First-principles data

When CdHf2O6Zn (space group R3) is calculated with WC, the formation energy is -2.79 eV/atom. When AlIr2Si2 (space group P-3m1) is calculated with MACE-MPA-0 (machine-learned potential), the formation energy is -0.63 eV/atom. When BC2GaNa2 (space group P-6m2) is calculated with GGA-PBEsol (remark: doubtful), the formation energy is 0.47 eV/atom. We ran PET-OMat-S (machine-learned potential) on CoCuIn3 (space group P3m1) and found that its formation energy is 0.01 eV/atom. We ran GGA-PBE on niobium stannide (space group Pm-3m) and found that its formation energy is -0.04 eV/atom. As measured, NbSn0.3333 (alloy, Pm-3n) has a formation enthalpy of -21.59 kJ/mol (298 K, Knudsen effusion mass spectrometry at high temperature). When CoIrPdRuSi8 (space group Pmm2) is calculated with GGA-PBEsol, the formation energy is -0.46 eV/atom. When WSSe (space group R3m) is calculated with GGA-PBE (remark: doubtful: it includes the strain energy of another functional's geometry), the formation energy is -0.68 eV/atom. When Ge6Si5Ta (space group Pmm2) is calculated with GGA-PBEsol, the formation energy is 0.27 eV/atom. We ran vdW-DF-cx on silver zinc tin sulfide (space group I-4) and found that its formation energy is -0.50 eV/atom. When δ-AuSn (space group P63/mmc) is calculated with GGA-PBEsol, the formation energy is -0.21 eV/atom. When it is measured, the formation enthalpy is -30.45 kJ/mol (Δ, 273 K). We ran MACE-MPA-0 (machine-learned potential) on O6PbSrTi2 (space group P4/mmm) and found that its formation energy is -2.87 eV/atom. We ran GGA-PBEsol on N5NbTi4 (space group R-3m) and found that its formation energy is -1.81 eV/atom. When calcium hydride chloride (space group P6_3/mmc) is calculated with GGA-PBE, the formation energy is -1.48 eV/atom. Experimentally, CaHCl (P4/nmm) has a formation enthalpy of -504.2 kJ/mol, or -1.742 eV per atom (at 298 K). When Bi2Cu2Zr (space group P-3m1) is calculated with GGA-PBEsol, the formation energy is -0.09 eV/atom. We ran revPBE on Na2YAuI6 (space group Fm-3m) and found that its formation energy is -1.10 eV/atom. We ran LDA on GeInMg (space group F-43m) and found that its formation energy is -0.01 eV/atom. We ran GGA-PBE on cubic hafnium dioxide (space group Fm-3m) and found that its formation energy is -3.39 eV/atom. Experimentally, HfO2 (phase not stated) has a formation enthalpy of -1094 kJ/mol. We ran LAK on ScCa2TaO6 (space group Pmm2) (remark: doubtful: it includes the strain energy of another functional's geometry) and found that its formation energy is -3.41 eV/atom. We ran rev-vdW-DF2 on Pb2W (space group P6_222) (remark: doubtful: it includes the strain energy of another functional's geometry) and found that its formation energy is 1.24 eV/atom. We ran r²SCAN on WGeSi (space group Cm) (remark: doubtful: it includes the strain energy of another functional's geometry) and found that its formation energy is -0.07 eV/atom. When Al2CoMn (space group P4/mmm) is calculated with MACE-MPA-0 (machine-learned potential), the formation energy is -0.46 eV/atom. We ran GGA-PBE on As2Au2Sr (space group P4/nmm) and found that its formation energy is -0.51 eV/atom. When HgMgTe2 (space group R3m) is calculated with LDA, the formation energy is -0.49 eV/atom. When Hf2N2O (space group I4/mmm) is calculated with LDA (remark: doubtful: it includes the strain energy of another functional's geometry), the formation energy is -2.47 eV/atom. We ran PBE+U on BaFeO5Y2 (space group P4/mbm) and found that its formation energy is -3.18 eV/atom. When AlCCrTa (space group P6_3mc) is calculated with LDA (remark: doubtful: it includes the strain energy of another functional's geometry), the formation energy is -0.34 eV/atom. We ran GGA-PBE on AgAlSSe (space group Cc) and found that its formation energy is -0.71 eV/atom. We ran PBE+D3(BJ) on Ga4SSe2Te (space group P3m1) and found that its formation energy is -0.50 eV/atom. When Bi2Mn4O11 (space group C2/m) is calculated with PBE+U, the formation energy is -1.71 eV/atom. We ran PET-OMat-S (machine-learned potential) on Al2In3NSb4 (space group R3m) and found that its formation energy is 0.09 eV/atom. When O5TiW (space group Amm2) is calculated with GGA-PBE, the formation energy is -2.54 eV/atom. When Al6CuRu (space group P-6m2) is calculated with PET-OMat-S (machine-learned potential), the formation energy is -0.26 eV/atom.